Calculations on orthorhombic ordered In0.375Ga0.625Sb (#25) with r2SCAN yield an a-axis lattice constant of 4.475 Å, a unit-cell parameter b of 8.951 Å and a c-axis lattice parameter of 12.46 Å.
Calculations on a Zr dopant on a Pd site (Zr_Pd) in L12 PdCu3 (#221) (1-in-8 replacement) with r2SCAN yield an a-axis lattice constant of 3.696 Å, an average nearest-neighbor distance at the 12-coordinate dopant site of 2.661 Å and a volume change per atom of 1.939 %.
With r2SCAN, we obtain for a Bi dopant on a S site (Bi_S) (site 2 of 3) in monoclinic ordered Mg0.4Cd0.6S0.6Te0.4 (#8) (1-in-9 replacement) an a-axis lattice constant of 7.479 Å, a unit-cell parameter b of 4.318 Å, a c-axis lattice parameter of 18.08 Å, an average nearest-neighbor distance at the 4-coordinate dopant site of 2.811 Å and a volume change per atom of 2.518 %.
Calculations on Sb substituting for Te (next to 2 Cd and 2 Zn) in CdZn3Te4 (P-4m2) (1 in 16) with r2SCAN yield an a-axis lattice constant of 4.360 Å, a c-axis lattice parameter of 12.65 Å, an average nearest-neighbor distance at the 4-coordinate dopant site of 2.683 Å and a volume change per atom of -0.299 %.
With r2SCAN, we obtain for tetragonal Zr4MnRh3 (#123) an a-axis lattice constant of 3.289 Å, a c-axis lattice parameter of 12.76 Å, a density ρ of 8.764 g/cm^3, a nearest-neighbor distance averaged over all atoms of 2.798 Å and a minimum atomic pair distance r_min of 2.781 Å.
With r2SCAN, we obtain for a Bi dopant on a Ge site (Bi_Ge) in monoclinic Sr2AlGeP (#11) (1-in-8 replacement) an a-axis lattice constant of 7.546 Å, a unit-cell parameter b of 4.287 Å, a c-axis lattice parameter of 9.445 Å, an average nearest-neighbor distance at the 2-coordinate dopant site of 2.795 Å and a volume change per atom of 1.252 %.
Calculations on monoclinic Sb2SeTe2 (#12) with HSE06+D3 yield an a-axis lattice constant of 7.237 Å, a unit-cell parameter b of 4.175 Å, a c-axis lattice parameter of 10.35 Å, a density ρ of 6.312 g/cm^3, a nearest-neighbor distance averaged over all atoms of 2.966 Å and a Sb–neighbour distance averaged over the 6 closest atoms of 2.977 Å.
With r2SCAN, we obtain for monoclinic Pd3AgZn (#12) an a-axis lattice constant of 14.82 Å, a unit-cell parameter b of 2.889 Å, a c-axis lattice parameter of 7.233 Å, a density ρ of 10.90 g/cm^3, a nearest-neighbor distance averaged over all atoms of 2.623 Å and a conventional unit-cell parameter β of 104.2 deg.
With r2SCAN, we obtain for tetragonal CrPd2Ag (#123) an a-axis lattice constant of 4.051 Å, a c-axis lattice parameter of 3.755 Å, a density ρ of 10.04 g/cm^3, a nearest-neighbor distance averaged over all atoms of 2.762 Å and an Ag–neighbour distance averaged over the 12 closest atoms of 2.796 Å.
Calculations on a Ge dopant on a Cu site (Ge_Cu) in orthorhombic dicalcium cuprate (Ca2CuO3) (#71) (1-in-5 replacement) with r2SCAN yield an a-axis lattice constant of 3.281 Å, a unit-cell parameter b of 3.739 Å, a c-axis lattice parameter of 12.24 Å, an average nearest-neighbor distance at the 4-coordinate dopant site of 1.952 Å and a volume change per atom of 0.993 %.
In the lab, LiUN2 (I41/amd) shows a = 4.391, c = 11.044 Å (diffraction). With PBEsol, we obtain for tetragonal LiUN2 (#141) an a-axis lattice constant of 4.324 Å and a c-axis lattice parameter of 11.01 Å.
With PBEsol, we obtain for rhombohedral Co3Sn2Se2 (#166) an a-axis lattice constant of 5.346 Å and a c-axis lattice parameter of 13.59 Å.
Calculations on a Pb dopant on an In site (Pb_In) (4-fold site) in triclinic SrPt2In2 (#2) (1-in-12 replacement) with r2SCAN yield an a-axis lattice constant of 4.607 Å, a unit-cell parameter b of 4.886 Å, a c-axis lattice parameter of 10.50 Å, an average nearest-neighbor distance at the 4-coordinate dopant site of 2.792 Å and a volume change per atom of 0.585 %.
Calculations on triclinic ordered GaTe0.375Se0.125S0.5 (#1) with rVV10 yield an a-axis lattice constant of 3.892 Å, a unit-cell parameter b of 6.655 Å and a c-axis lattice parameter of 16.61 Å.
With r2SCAN, we obtain for a Ge dopant on a Sb site (Ge_Sb) in trigonal Y2Pd6Sb3 (#157) (1-in-9 replacement) an a-axis lattice constant of 7.625 Å, a c-axis lattice parameter of 4.436 Å, an average nearest-neighbor distance at the 5-coordinate dopant site of 2.461 Å and a volume change per atom of -1.300 %.
With r2SCAN, we obtain for Hf substituting for Ti in KLaTi2O6 (P4/mmm) (1 in 8) an a-axis lattice constant of 3.928 Å, a c-axis lattice parameter of 7.900 Å, an average nearest-neighbor distance at the 6-coordinate dopant site of 2.041 Å and a volume change per atom of 1.907 %.